Computed values

- InP (indium phosphide), (110)-oriented slab, ~10 Å thick: PBE+D4 electron affinity 4.04 eV
- PbSiGe2 (space group R3m, no. 160): LDA density of states within about 0.4 eV of the Fermi energy 0.170 states/eV per atom
- HfTi4Se10 (hafnium titanium selenide) (space group P-3m1, no. 164), Ta dopant on a Ti site (Ta(Ti)) (site 2 of 2), sublattice concentration 1/12: PET-OMat-S (machine-learned potential) (remark: doubtful: it includes the strain energy of another functional's geometry) ΔE_sub 0.84 eV
- TiWO4 (titanium tungsten oxide) (space group Pc, no. 7): r²SCAN formation enthalpy -2.57 eV per atom
- In3GaP2As2(010) slab (space group Cm, no. 8), d_slab = 6.2 Å: PBEsol electron affinity 4.69 eV
- FeC2N2Te2 (space group C2/m, no. 12), 2D form, N = 2 layers: rev-vdW-DF2 (remark: doubtful) theoretical band gap E_g 0.82 eV
- orthorhombic CsPbBr3(010) slab, d_slab = 6.8 Å: PBEsol VBM depth below vacuum 5.85 eV [observed: CsPbBr3 (orthorhombic perovskite, Pnma): ionisation energy = 6.53 eV (film, UPS with fitted band onset)]
- YAl3P3N (space group Cm, no. 8): vdW-DF-C09 formation enthalpy -0.93 eV per atom
- Mn(111) slab (space group Fm-3m, no. 225), d_slab = 10.1 Å: PBE (remark: doubtful) density of states within about 0.2 eV of the Fermi energy 1.277 states/eV per atom
- wurtzite ZnO (space group P63mc): SevenNet-l3i5+D3(BJ) (machine-learned potential) cell volume per atom 12.2 A^3/atom [observed: volume = 11.90 Å³/atom (293 K, diffraction)]
- GaAl2BN4 (space group Aem2, no. 39), neutral Ga vacancy (V(Ga)), 32-atom simulation cell: PBE total spin magnetic moment of the cell 3.001 μB, maximum atom-resolved spin moment 0.468 μB
- BiSbSeTe2 (space group P1, no. 1), neutral Se self-interstitial (Se(i)), 30-atom simulation cell: PBE+D3(BJ) maximum displacement of a host atom from its unrelaxed position 0.811 Å
- Lu2Se3 (lutetium selenide) (space group Immm, no. 71), (010)-oriented surface, d_slab = 5.5 Å: PET-MAD-S 1.6 (machine-learned potential) surface energy γ 0.41 J m-2
- FeNiB2 (iron nickel boride) (space group Pmc2_1, no. 26): PBEsol cell volume per atom 7.7 A^3/atom
- zinc-blende SiGe(110) slab, H-passivated thin film, t = 15.7 Å: r²SCAN electron affinity 3.45 eV
- SrTe2O6 (space group Cmcm, no. 63): PBEsol (remark: doubtful) hole effective mass (harmonic mean over directions) 2.466 mₑ
- MgZnW2O8 (space group P2): PBEsol cell volume per atom 11.0 A^3/atom
- AgAuSSe(11-20) slab (space group R3m, no. 160), d_slab = 6.0 Å: PW91 (remark: doubtful: it includes the strain energy of another functional's geometry) surface energy γ 0.07 J m-2
- CoNiB2 (space group Pmc21), (010) surface, 11.7 Å film: PBE E_vac − E_F 4.99 eV
- Sn2Ge3Si3 (space group R3m): PET-OMat-S (machine-learned potential) second-order elastic constant C44 33.02 GPa
- MgCuAl2, (001) film, about 7 Å thick, with Zn for the outermost Al: PBE (remark: doubtful) density of states within about 0.2 eV of the Fermi energy 0.347 states/eV per atom
- δ-GaSe (space group P63mc), sheet, 2 layers: PBE+D3 electron affinity 3.85 eV [observed: GaSe (phase not stated): electron affinity = 3.35 eV]
- NaHF2 (space group I4/mcm, no. 140): PBEsol theoretical maximum bandgap in the neighbourhood of the Fermi energy 6.824 eV, theoretical gap between the highest occupied and lowest unoccupied levels 6.824 eV
- CoNiGeSi(010) slab (space group Pmc2_1, no. 26), d_slab = 17.5 Å: PBEsol surface energy γ 2.25 J m-2
- Pb2SSe(11-20) slab (space group P3m1, no. 156), d_slab = 7.6 Å: r²SCAN theoretical minimum direct band gap 2.022 eV [observed: bulk PbS0.5Se0.5 (alloy, Fm-3m): band gap = 0.33 eV (300 K)]
- ZnHfO3 (zinc hafnium oxide) (space group R3c, no. 161): PBEsol formation enthalpy -2.64 eV per atom
- Sc2YInAl2N6 (space group P1, no. 1), C dopant on a N site (C(N)) (site 2 of 6), 16.7% C substitution: HSE03 (remark: doubtful) total spin magnetic moment of the cell 0.333 μB, maximum atom-resolved spin moment 0.104 μB
- Bi2O2Se(100) slab (space group I4/mmm, no. 139), d_slab = 7.7 Å: PBE0 electron affinity 2.78 eV
- Hf2Zr2CN3 (space group R3m), (11-20) surface, 6.4 Å film: PBE (remark: doubtful: it includes the strain energy of another functional's geometry) surface energy γ 2.98 J m-2
- CdHg2SeTe2 (space group P3m1, no. 156), Cl dopant on a Se site (Cl(Se)), sublattice concentration 1/4: PBEsol cell parameter a 4.577 Å, length of lattice vector c 10.98 Å, average bond length at the dopant site (4 nearest neighbors) 2.957 Å, volumetric strain based on volume per atom 1.877 %
- B2NP(11-20) slab (space group R3m, no. 160), d_slab = 4.4 Å: PET-OMAD-S (machine-learned potential) surface energy γ 1.14 J m-2
- MoFe2B4 (molybdenum iron boride), (001)-oriented slab, ~12 Å thick: PBEsol cell parameter a 2.960 Å, unit-cell parameter b 3.059 Å, ⟨d_NN⟩ 1.933 Å, geometric thickness (center to center of the outermost atoms) 10.79 Å